[DFT (PBEsol)] fergusonite SmNbO4: lattice constant a = 7.086 Å, lattice constant b = 11.03 Å, lattice constant c = 5.094 Å, density = 6.763 g/cm³, mean distance to the nearest neighbour = 1.965 Å, β of the conventional cell = 130.7 ° [experimental value: b = 11.18 Å (powder XRD, on the paper's own axes)]
[DFT (r2SCAN)] Cs4Ti3S14 (C2/c), Sc substituting for Ti (8-fold site), 1 in 6: lattice constant a = 21.74 Å, lattice constant b = 8.538 Å, lattice constant c = 14.10 Å, mean distance from the doped site to its 8 nearest neighbours = 2.639 Å, change in volume per atom = 0.792 %
[DFT (r2SCAN)] stannite-type Cu2HgSnTe4, Mo(Sn), 1-in-4 replacement: lattice constant a = 6.256 Å, lattice constant c = 12.23 Å, mean distance from the doped site to its 4 nearest neighbours = 2.594 Å
[DFT (r2SCAN)] intermetallic Sc5Co2Au (Fmmm), Ni(Au), 1-in-4 replacement: lattice constant a = 9.591 Å, lattice constant b = 9.594 Å, lattice constant c = 13.02 Å, mean distance from the doped site to its 10 nearest neighbours = 2.915 Å, change in volume per atom = -1.006 %
[DFT (r2SCAN)] ScZr4 (C2/m), Ti substituting for Zr, 1 in 24: lattice constant a = 10.15 Å, lattice constant b = 4.503 Å, lattice constant c = 7.184 Å, mean distance from the doped site to its 12 nearest neighbours = 3.156 Å, change in volume per atom = -0.883 %
[DFT (r2SCAN)] thallium gold selenide (TlAuSe) (C2/m), Sb(Se), 1-in-12 replacement: lattice constant a = 10.70 Å, lattice constant b = 6.784 Å, lattice constant c = 5.592 Å, mean distance from the doped site to its 2 nearest neighbours = 2.603 Å, change in volume per atom = 0.382 %
[DFT (PBEsol)] FeCo7Ni4 (Cm): lattice constant a = 12.78 Å, lattice constant b = 2.454 Å, lattice constant c = 8.014 Å
[DFT (r2SCAN)] Sc5SiS5 (C2/m): lattice constant a = 11.76 Å, lattice constant b = 5.248 Å, lattice constant c = 7.425 Å, density = 3.154 g/cm³, mean distance to the nearest neighbour = 2.594 Å, β of the conventional cell = 108.4 °
[DFT (r2SCAN)] pyrochlore La2Sn2O7: lattice constant a = 10.73 Å [experimental value: a = 10.711 Å (single crystal, single-crystal X-ray diffraction)]
[DFT (r2SCAN)] cubic ReO3, Se(O), 1-in-24 replacement: lattice constant a = 3.739 Å, mean distance from the doped site to its 2 nearest neighbours = 2.379 Å, change in volume per atom = -0.648 %
[DFT (r2SCAN)] intermetallic TaWMo4Al2 (R-3m): lattice constant a = 4.456 Å, lattice constant c = 21.87 Å
[DFT (r2SCAN)] intermetallic TiCuAl2 (R-3m): lattice constant a = 2.829 Å, lattice constant c = 52.29 Å, density = 4.548 g/cm³, mean distance to the nearest neighbour = 2.676 Å, shortest distance between two atoms = 2.558 Å
[DFT (r2SCAN)] chalcopyrite ZnGeAs2 (I-42d), Sn(As), 1-in-16 replacement: lattice constant a = 5.683 Å, lattice constant c = 11.34 Å, mean distance from the doped site to its 4 nearest neighbours = 2.598 Å, change in volume per atom = 1.542 %
[DFT (r2SCAN)] intermetallic Ir4Cu (I4/m): lattice constant a = 6.008 Å, lattice constant c = 3.811 Å, density = 20.10 g/cm³, mean distance to the nearest neighbour = 2.664 Å, shortest distance between two atoms = 2.664 Å
[DFT (r2SCAN)] intermetallic Pt2Al3 (P-3m1), Zn(Pt), Zn doping level: 8.33%: lattice constant a = 4.231 Å, lattice constant c = 5.163 Å, mean distance from the doped site to its 11 nearest neighbours = 2.736 Å, change in volume per atom = 0.386 %
[DFT (r2SCAN)] intermetallic Ag7Sn (Fm-3m): lattice constant a = 8.317 Å
[DFT (r2SCAN)] intermetallic La2ZnIn (P4/mmm): lattice constant a = 3.839 Å, lattice constant c = 7.789 Å
[DFT (r2SCAN)] Cu2Sb-type MnAlGe, Si(Mn), 1-in-8 replacement: lattice constant a = 3.877 Å, lattice constant c = 6.040 Å, mean distance from the doped site to its 12 nearest neighbours = 2.650 Å, change in volume per atom = 1.901 %
[DFT (r2SCAN)] intermetallic Nb4Co3 (P6/mmm): lattice constant a = 4.890 Å, lattice constant c = 4.871 Å, density = 9.028 g/cm³, mean distance to the nearest neighbour = 2.541 Å, mean distance from Co to its 12 nearest neighbours = 2.662 Å
[DFT (r2SCAN)] intermetallic Ti3Al (P63/mmc), Li(Ti), 1-in-18 replacement: lattice constant a = 5.748 Å, lattice constant c = 4.627 Å, mean distance from the doped site to its 12 nearest neighbours = 2.869 Å, change in volume per atom = -0.168 %
[DFT (PBEsol)] CrIr5, (10-10) film, about 12 Å thick ({11-20} on the underlying hexagonal axes): lattice constant a = 4.295 Å, lattice constant b = 4.685 Å, mean distance to the nearest neighbour = 2.586 Å, height between the outermost atoms = 10.59 Å
[DFT (r2SCAN)] AgCuCdSiSe4 (I-4), Zn(Cd), 1-in-4 replacement: lattice constant a = 5.772 Å, lattice constant c = 11.35 Å, mean distance from the doped site to its 4 nearest neighbours = 2.544 Å, change in volume per atom = -1.335 %
[DFT (r2SCAN)] intermetallic CoPd7 (Fm-3m): lattice constant a = 7.767 Å
[DFT (r2SCAN)] Sc8C3O (R-3m), W(Sc) (next to 3 C), 1-in-16 replacement: lattice constant a = 6.537 Å, lattice constant c = 16.00 Å, mean distance from the doped site to its 3 nearest neighbours = 2.054 Å, change in volume per atom = -3.084 %
[DFT (r2SCAN)] CsRhSe2 (R3m): lattice constant a = 3.901 Å, lattice constant c = 23.38 Å
[hybrid DFT (HSE06)] Ba4Se3Te (I4/mmm): lattice constant a = 6.749 Å, lattice constant c = 13.45 Å, density = 4.953 g/cm³, mean distance to the nearest neighbour = 3.322 Å, mean distance from Ba to its 6 nearest neighbours = 3.371 Å
[DFT (r2SCAN)] intermetallic Ti2Co3Al3 (P4mm), Pb(Al) (12-fold site), 1-in-12 replacement: lattice constant a = 3.798 Å, lattice constant c = 7.464 Å, mean distance from the doped site to its 12 nearest neighbours = 2.846 Å, change in volume per atom = 2.489 %
[DFT (r2SCAN)] TiMnPtAl (F-43m), V substituting for Ti, 1 in 8: lattice constant a = 6.006 Å, mean distance from the doped site to its 8 nearest neighbours = 2.569 Å, change in volume per atom = -0.435 %
[DFT (r2SCAN)] Hf5ZrC4N2 (P3m1), Cl(C) (site 1 of 4), 1-in-16 replacement: lattice constant a = 3.287 Å, lattice constant c = 16.04 Å, mean distance from the doped site to its 6 nearest neighbours = 2.486 Å, change in volume per atom = 1.516 %
[DFT (PBEsol)] HfNiSi (F-43m): lattice constant a = 5.720 Å, density = 9.413 g/cm³, mean distance to the nearest neighbour = 2.477 Å, mean distance from Hf to its 4 nearest neighbours = 2.477 Å
[hybrid DFT (HSE06)] Bi2SiO5 (Cmc21), Sb(Bi), 1-in-8 replacement: lattice constant a = 15.37 Å, lattice constant b = 5.483 Å, lattice constant c = 5.351 Å, mean distance from the doped site to its 6 nearest neighbours = 2.365 Å, change in volume per atom = 0.059 %
[DFT (r2SCAN)] barium bismuth tantalum oxide (Ba2BiTaO6) (R-3), Ga(Ta), 1-in-4 replacement: lattice constant a = 6.021 Å, lattice constant c = 14.71 Å, mean distance from the doped site to its 6 nearest neighbours = 2.047 Å, change in volume per atom = -2.476 %